Computed values

Within HSEsol, Al$_{5}$P$_{3}$As$_{2}$ (R3m) (uniaxial strain ε = +1% along [0001]) is found to have a calculated E$_{g}$ of 1.9 eV. Within HSE06, FeNa$_{2}$O$_{4}$ (Cmcm) (-2.4% biaxial strain in (001), no Poisson relaxation) is found to have a calculated E$_{g}$ of 2.9 eV. Experiment gives Si0.5Ge0.5 (alloy, amorphous) an optical gap of 1.45 eV (film, hydrogenated a-Si,Ge:H, about 50 at.% Ge, glow discharge, Tauc plot). SiGe (Pmm2) (+2.4% biaxial strain in (001), no Poisson relaxation) was studied in GFN1-xTB (tight binding), where its calculated E$_{g}$ equals 0.3 eV. spinel NbZnLiO$_{4}$ (uniaxial strain ε = +1.6% along [001]) was studied in HSE06@PBE, where its calculated E$_{g}$ equals 5.0 eV. Within PBE, AlNaSi$_{2}$O$_{6}$ (C2/c) (using the NaScSi$_{2}$O$_{6}$ cell parameters) is found to have a calculated E$_{g}$ of 4.2 eV. AlAgAuLi (F$\bar{4}$3m) was studied in PBEsol, where its calculated E$_{g}$ equals 0.0 eV. Within HSEsol, BiSbSe$_{3}$ (C2/m) (remark: doubtful: the step to a band edge, which was taken from another method's bands, may not hold here) is found to have a calculated E$_{g}$ of 0.5 eV. Li3NbS4 (P-43m) (+2.25% biaxial strain in the (001) plane, other dimensions held) was studied in GW (G0W0@PBE), where its calculated E$_{g}$ equals 5.1 eV. Hf4Co7Ge6 (Im-3m) (at 7.5 GPa) was studied in PBEsol, where its calculated E$_{g}$ equals 0.0 eV. AlInZn$_{3}$O$_{6}$ (R3m) (+1% isotropic strain within the (0001) plane) was studied in LDA, where its calculated E$_{g}$ equals 1.4 eV. Experimentally, unstrained GeO2 (rutile, P42/mnm) has a band gap of 4.68 eV (10 K, optical absorption). rutile GeO$_{2}$ (P4$_{2}$/mnm) (+2.25% isotropic strain within the (110) plane) was studied in HSE06@PBE, where its calculated E$_{g}$ equals 2.4 eV. Experiment gives RbH (Fm-3m) an optical gap of 4.91 eV (at an unstated temperature, by optical transmission). NaCl-type RbH was studied in PBE, where its calculated E$_{g}$ equals 2.9 eV.